DFT results

| crystal | space group | system | theory | remark | result | experimental value |
|---|---|---|---|---|---|---|
| cubic perovskite BaNbO3 | - | - | MACE-MPA-0 (machine-learned potential) | - | bulk modulus B 156 GPa | - |
| NbMoS2Se2 | Pm | sheet, 1 layer | PBE+D3(BJ) | - | work function Φ 5.63 eV | - |
| MgZnO2 | R3m | - | PBE | - | theoretical smallest valence-to-conduction band gap at the same k-point 1.446 eV | MgZnO2 (alloy, P63mc): band gap 4.5 eV (film) |
| rutile SnO2 | P42/mnm | - | optB86b-vdW | - | theoretical bandgap 0.69 eV | band gap 3.6 eV (n-type) |
| CoAl | - | (110) slab, about 8 Å thick | PBEsol | - | electronic density of states near the Fermi level (within about 0.2 eV) 0.702 states/eV per atom | - |
| LaSc3N4 | Cmmm | neutral La vacancy, 32-atom cell, from the pure elements | MACE-MPA-0+D3(BJ) (machine-learned potential) | - | E_form 6.01 eV | - |
| SnSiGe2 | P1 | neutral Ge-on-Si antisite (site 1 of 3), 24-atom cell, from the pure elements | LDA | doubtful | E_form -0.03 eV | - |
| CdGeN2 | P3m1 | - | PBEsol | - | electronic density of states near the Fermi level (within about 0.2 eV) 0.123 states/eV per atom | - |
| BiSbSeTe2 | R3m | 2D slab, 2 layers | PBE+D3(BJ) | - | cleaving energy 0.46 J/m² | - |
| (11-20)-oriented BaTiNi2Sb2 surface | R3m | 6.4 Å film | PBE | doubtful: it includes the strain energy of another functional's geometry | γ_surf 0.87 J/m² | - |
| Hf2SiGe | Pmmm | - | PBEsol | - | electronic density of states near the Fermi level (within about 0.4 eV) 0.472 states/eV per atom | - |
| (110)-oriented Li surface | Im-3m | 12.1 Å film | r2SCAN | - | work function Φ 3.22 eV | Li (bcc, Im-3m): work function 2.9 eV (polycrystal, field emission) |
| ZrCl3 | P63/mcm | Ti_{Zr} defect, 1 in 6 | PBE+D3(BJ) | - | electronic density of states near the Fermi level (within about 0.4 eV) 0.271 states/eV per atom; spin polarisation near the Fermi level 36.34 %; total spin moment ms of the cell 0.570 μ_B; maximum local spin moment 0.451 μ_B | - |
| (110)-oriented Mn2GaAl surface | Pmmm | 13.0 Å film | r2SCAN | - | magnetic moment per atom 1.50 μB/atom | - |
| BaGe2 | Fddd | - | PBE | - | electronic density of states near the Fermi level (within about 0.4 eV) 0.355 states/eV per atom | - |
| γ-Ge3N4 | - | - | r2SCAN | - | theoretical maximum gap around the Fermi energy 2.660 eV; theoretical occupied-unoccupied gap 2.660 eV | - |